r²SCAN gives orthorhombic ZrTi2N (#65) an average volume per atom of 15 Å3/atom.
r²SCAN predicts that tetragonal RhCu8 (#139) has a net magnetic moment μ of 0.0 μB per atom.
r²SCAN predicts that rhombohedral HgCd2O3 (#166) has a calculated density of 8.68 g/cm^3, a signed distance to the hull of all other phases (positive above) of 7 meV/atom and a cohesive energy of the solid of 2.83 eV per atom.
r²SCAN predicts that monoclinic BaIrO3 (#15) has a net magnetic moment μ of 0.2 μB per atom. In the lab, BaIrO3 (9-layer polytype, C2/m) shows a saturation moment per atom of 0.006 μB (5 K, magnetisation).
G0W0 from r2SCAN predicts that orthorhombic Tl4SeI2 (#64) (start: r²SCAN) has a lowest direct QP gap from one-shot GW starting from r2SCAN of 1.63 eV and an energy of the minimum direct gap above Eg in r²SCAN-based G₀W₀ of 0.00 eV.
HSE06 predicts that half-Heusler TiPtSn has a calculated VBM–CBM gap of 1.3 eV.
r²SCAN predicts that hexagonal Ca5Ir3O12 (#189) (remark: the magnetic order is undecided) has a largest local moment of 0.73 Bohr magnetons, a μ0M of 0.08 T, a magnitude of the spin polarization at the Fermi level of 35 % and a magnetic energy difference ΔE = E_other − EFM (lowest-energy other order) of -9 meV per magnetic atom.
r²SCAN gives hexagonal La2Mn3Cu9As7 (#174) a stabilisation energy of non-collinear magnetic order with respect to the lowest-energy collinear order of 8.9 meV per magnetic atom, a noncollinear stabilization energy with the crystal structure held fixed of 9.9 meV per magnetic atom, an E(lowest coplanar or collinear) − E(noncoplanar) of 0.0 meV per magnetic atom, an energy lowering from the trial's own spin structure to the most stable one found, whether collinear or non-collinear of 8.9 meV per magnetic atom, a relative spin angle θ for the closest neighbors that are not collinear of 120 ° and a resultant moment per magnetic site with spin orientations relaxed of 0.00 Bohr magnetons.
r²SCAN predicts that hexagonal RbVBr3 (#194) has a calculated density of 4.10 g/cm^3, a signed distance to the hull of all other phases (positive above) of -33 meV/atom and a cohesive energy of the solid of 3.50 eV per atom.
r2SCAN+U gives trigonal PbMn2O6 (#162) a calculated density of 7.11 g/cm^3 and a signed distance to the hull of all other phases (positive above) of -30 meV/atom.
r²SCAN gives tetragonal Ti2MoTl (#123) a −ΔE_rxn for H2 uptake of 1.41 eV per molecule and a H2 mass uptake (step 1) of 0.89 %.
r2SCAN0 gives larnite (Ca2SiO4) a net magnetic moment μ of 0.0 μB per atom.
r2SCAN+DMFT at 600 K with a fixed double counting gives β-FeB (Pnma) a smaller of the magnetic-ion shares of the valence and conduction band edge states in DMFT, taken as 0 when no gap exists or a wide band sets it of 0.00 %.
r²SCAN gives the orthorhombic Ti2Fe3Pt3(112) surface (#47) a γ_surf of 2.1 J m-2.
r²SCAN predicts that cubic ThAl2 (#227) has a heat of formation of -0.4 eV per atom. Measurements on ThAl2 (P6/mmm) find a formation enthalpy of -0.485 eV/atom (298 K, direct synthesis calorimetry).
r2SCAN+rVV10 predicts that hexagonal La2O3 has a calculated density of 6.66 g/cm^3, a signed distance to the hull of all other phases (positive above) of -453 meV/atom and a cohesive energy of the solid of 7.14 eV per atom. When it is measured, the density is 6.51 g/cm³ (approximate) and the cohesive energy is 6.98 eV per atom (atomization enthalpy at 298 K, from measured heats, thermochemical cycle).